DFT results

compound  symmetry  case  functional  remark  volume [Å³/atom]  measured
HgGa2S2Se2  P1  -  SevenNet-l3i5 (machine-learned potential)  -  25  -
Rb2LaInTe4  P2/m  -  GGA-PBEsol  -  38  -
Mg3Sc4Al  P4/mmm  -  AM05  -  22  -
Sc4AgNi2Cd  R-3m  -  HSE  -  18  -
Cs4Mg2Cd2BiSb3  Fmm2  at 1.5 GPa  r²SCAN  -  35  -
BeMn4Se3Te2  Imm2  -  SevenNet-l3i5 (machine-learned potential)  not the ground state  27  -
Ni2AgS4  P2/m  -  GGA-PBEsol  -  17  -
AgNaAl2Te4  I-4  -  PET-OMat-S (machine-learned potential)  -  33  -
Pt5Cu3  R-3m  -  GGA-PBEsol  -  14  -
CoNiAl3  Imm2  (100) in-plane biaxial strain of -1%  r²SCAN  -  13  -
RbIr3O6  C2/m  -  GGA-PBEsol  -  16  -
SrAl2P2  P63/mmc  -  TM  -  22  -
AuIn  Pnma  +1.2% [100] uniaxial strain  r2SCAN+SOC  -  21  -
La2Al  Pnma  -  r²SCAN  -  31  -
Sn2SSe3  Cm  Cm chemical order, 46% hetero-pairs  rVV10  -  32  -
C4HN5  P2_1/c  (010) in-plane biaxial strain of +2.4%  r2SCAN+rVV10  -  12  unstrained C4HN5 (P21/c): volume 12.52 Å³/atom (110 K, diffraction)
Mn2CoGe  F-43m  at 8 GPa  GGA-PBEsol  -  11  -
PbCu3O4  Pc  -  SevenNet-0 (machine-learned potential)  doubtful: it relaxed to a cell whose proportions differ from the given one's by over 8%  13  -
LaAu4Ga3  P4/mmm  -  GGA-PBEsol  -  20  -
Ca2VCrF10  P-1  at 6 GPa  r²SCAN  -  12  -
MoAsP  Pca2_1  -  r²SCAN  -  16  -
Ag2ZnSiO4  Pc  (010) in-plane biaxial strain of +0.5%  r²SCAN  -  13  unstrained Ag2ZnSiO4 (Pc): volume 12.98 Å³/atom (diffraction)
RuIrNi4Si6  Pmm2  -  HSE  -  12  -
CaLaPd2Pb2  P-3m1  -  MACE-MPA-0 (machine-learned potential)  -  25  -